First-principles data

NbMoS3Se, freestanding sheet, ε_biax = -0.5% in plane; AM05 (remark: doubtful); work function: 5.9 eV
orthorhombic Ba3Ti2SnO9 (#65), uniaxial strain ε = -1.2% along [100]; r2SCAN meta-GGA; atomic volume: 13 A^3/atom
hexagonal BN; vdW-DF2; calculated minimum vertical band gap: 3.683 eV [experiment: BN (hexagonal (layered), P63/mmc): smallest direct gap = 6.42 eV (film, 300 K, photocurrent excitation spectroscopy)]
NiCu2Al3 (Fmm2); EAM (force field) (remark: doubtful: it relaxed to a cell whose proportions differ from the given one's by over 8%); atomic volume: 15 A^3/atom